Computed values

dinickel orthosilicate (Ni$_2$SiO$_4$) [Fd-3m]
functional: PBE+D3
remark: D3 may have made this false
bulk modulus: 220 GPa
experimental value: bulk modulus 227 GPa (spinel, single crystal, static compression XRD)

PbAlO(BO3) [Pnma]
functional: rev-vdW-DF2, Reuss's bound, as under hydrostatic pressure
bulk modulus: 73 GPa

hcp elemental terbium [P6$_3$/mmc]
functional: PBE+D3
remark: 4f moments left out
spin moment of Tb: 0.00 μB
experimental value: ordered moment 9.5 μB (hcp, for Tb, neutron diffraction)

α-SnSe [Pnma]
functional: revPBE+D3
computed band gap: 0.40 eV
experimental value: band gap 0.9 eV (orthorhombic GeS type)